First-principles data

At the HSE06+D3 level, monoclinic BaAs₂F₈ (space group C2/m, monoclinic) shows a calculated E_g^dir of 6.200 eV.

According to HSE06, hexagonal BaAuP (space group P6̄m2, hexagonal) has a density of states within about 0.2 eV of the Fermi energy of 0.040 states/eV per atom.

At the r²SCAN level, orthorhombic NbCo₂B₄ (space group Immm, orthorhombic) shows a ρ of 7.191 g/cm^3, an average distance from each atom to its closest neighbor of 1.930 Å, a lattice parameter a of 3.033 Å, a lattice constant b of 3.121 Å, a unit-cell edge length c of 12.40 Å and a mean Nb-site bond distance (CN = 12) of 2.398 Å.

According to revM06, monoclinic C₇H₇NO₂S₄ (space group P2₁/c, monoclinic) has a calculated VBM–CBM gap of 3.86 eV.

According to PET-OMat-S (machine-learned potential), CdBe3S3Se (space group Pmm2) has a bulk modulus B of 75 GPa.

According to PET-OMat-S (machine-learned potential), rhombohedral MgPbSSe (space group R3m, rhombohedral) (+2.4% uniaxial strain along [0001]) has a strain energy E_s of 3.181 meV per atom and a uniaxial stress σ (positive in tension) of 1.825 GPa.

At the r²SCAN level, orthorhombic Rh₃Cu₂Ag₂ (space group Amm2, orthorhombic) shows a density of states within about 0.4 eV of the Fermi energy of 0.828 states/eV per atom, a spin polarization ratio near the Fermi energy of -16.00 %, a maximum spin magnetic moment on a single atom of 0.685 Bohr magnetons and an energy relative to the ordered Cmcm structure of -14.44 meV per atom.

At the SevenNet-0 (machine-learned potential) level, rhombohedral Hf₅C₄Se (space group R3̄m, rhombohedral) shows a C44 of 108.0 GPa, an isotropic Poisson ratio (VRH) of 0.277, a polycrystalline P-wave velocity of 5.392 km s⁻¹, a speed of sound (shear waves, polycrystal) of 2.997 km s⁻¹ and a Debye temperature from elastic wave velocities of 414.1 K.

At the CAM-B3LYP level, monoclinic Cu₄ZnCdGe₂S₂Se₆ (space group Cm, monoclinic) (at 4.5 GPa) shows a calculated VBM–CBM gap of 3.92 eV.

According to HSE06, monoclinic Cu₂Ni₃Sn₂ (space group Cm, monoclinic) (+1.5% shear strain between [100] and [010]) has a density of states within about 0.2 eV of the Fermi energy of 0.444 states/eV per atom, a strain energy E_s of 0.219 meV per atom and a shearing stress (τ) of 0.292 GPa.

According to r²SCAN, CrSn (space group P212121) has a total magnetic moment per atom of 0.00 μB/atom.

At the r²SCAN level, tetragonal Sc₅RhCu₄ (space group P4/mmm, tetragonal) shows a formation energy of -0.44 eV atom⁻¹.

At the LDA level, MoAg2Co (space group Cmcm) (on the lattice of MoIr2Co) shows a density of states within about 0.2 eV of the Fermi energy of 1.095 states/eV per atom.

At the MS-PBEl level, D022 TaPd3 (space group I4/mmm) (-0.5% biaxial strain in the (110) plane) shows a calculated VBM–CBM gap of 0.00 eV.

According to r²SCAN, orthorhombic palladium disulfide (space group Pnnm, orthorhombic) (+3.6% biaxial strain in the (100) plane) has a longest S bond length in the first coordination shell of 2.023 Å and a strain along the (100) plane normal of -3.951 %.

At the r²SCAN level, CoRu2Al2 (space group Imm2) shows a ρ of 8.018 g/cm^3, an average distance from each atom to its closest neighbor of 2.513 Å, a lattice parameter a of 2.735 Å, a lattice constant b of 3.699 Å, a unit-cell edge length c of 12.90 Å and a mean first-shell distance at the Ru site of 2.732 Å.

At the PBEsol level, tetragonal BaIn₂Te₄ (space group I422, tetragonal) shows a directionally averaged hole effective mass (harmonic mean) of 0.271 m_0.

According to TASK, 8H-carborundum (space group P6₃mc, hexagonal) (-2.4% biaxial strain in the (11-20) plane, other dimensions held) has a CBM effective mass of 0.35 m_0. Experiment gives unstrained SiC (6H, P63mc) an electron mass of 0.61 m_e.

At the N12-SX level, 1T-SnSe2 (space group P-3m1) (-0.75% biaxial strain in the (10-10) plane) shows a CBM effective mass of 0.36 m_0. Measurements on unstrained SnSe2 (trigonal, P-3m1) find an electron mass of 2.9 m_e (density-of-states).

According to PET-OMat-S (machine-learned potential), monoclinic FeCo₃B₄ (space group Pm, monoclinic) has a bulk modulus B of 291 GPa.

At the HSE06 level, tetragonal MgMnCoPt (space group P4̄2m, tetragonal) shows a total magnetic moment per atom of 1.36 μB/atom.

At the MACE-MPA-0 (machine-learned potential) level, trigonal NaCa₃Ta₂O₉ (space group P3̄m1, trigonal) shows a formation energy of -2.75 eV atom⁻¹.

According to HSE06, tetragonal Fe₅Zn₄Si (space group P4/mmm, tetragonal) has a density of states within about 0.2 eV of the Fermi energy of 0.313 states/eV per atom, a spin polarization ratio near the Fermi energy of -27.10 % and a maximum spin magnetic moment on a single atom of 3.084 Bohr magnetons.

According to HSE06, C13H11Br2N2Sb (space group Cm) (+2% biaxial strain in the (001) plane) has a mean atomic volume of 15.2 Å^3/atom. When unstrained C13H11Br2N2Sb (Cm) is measured, the volume is 12.23 Å³/atom (120 K, diffraction).

At the r²SCAN level, chalcopyrite copper aluminium disulphide (space group I4̄2d, tetragonal) shows a mean atomic volume of 18.3 Å^3/atom. In the lab, it shows a volume of 18.38 Å³/atom (diffraction).

At the PBEsol level, hexagonal copper(II) cyanamide (space group P6₃/mmc, hexagonal) shows a density of states within about 0.2 eV of the Fermi energy of 0.710 states/eV per atom.

At the WC level, BaMoBiO6 (space group P312) shows a density of states within about 0.2 eV of the Fermi energy of 0.310 states/eV per atom.

At the GLLB-SC level, tetragonal cadmium diarsenide (space group I4₁22, tetragonal) (-1.6% biaxial strain in the (100) plane) shows a CBM effective mass of 0.10 m_0. As measured, unstrained CdAs2 (I4122) has an electron mass of 0.2 m_e.

According to r²SCAN, tetragonal Ti₄AuTl₃ (space group P4/mmm, tetragonal) has a density of states within about 0.2 eV of the Fermi energy of 0.832 states/eV per atom.

According to PET-MAD-S 1.6 (machine-learned potential), cubic Cu₃AsS₄ (space group P4̄3m, cubic) (-2% biaxial strain in the (111) plane) has a strain energy E_s of 6.666 meV per atom and a half-trace of the in-plane stress tensor (compression negative) of -3.043 GPa.

According to HSE06, orthorhombic Ba₂Pd₃SiZn₄ (space group C222, orthorhombic) has a mean atomic volume of 21.3 Å^3/atom.

At the r²SCAN level, orthorhombic ScCoBC (space group Pmc2₁, orthorhombic) shows a lattice parameter a of 3.346 Å, a lattice constant b of 4.595 Å, a unit-cell edge length c of 17.21 Å, a ρ of 4.771 g/cm^3 and an average distance from each atom to its closest neighbor of 1.822 Å.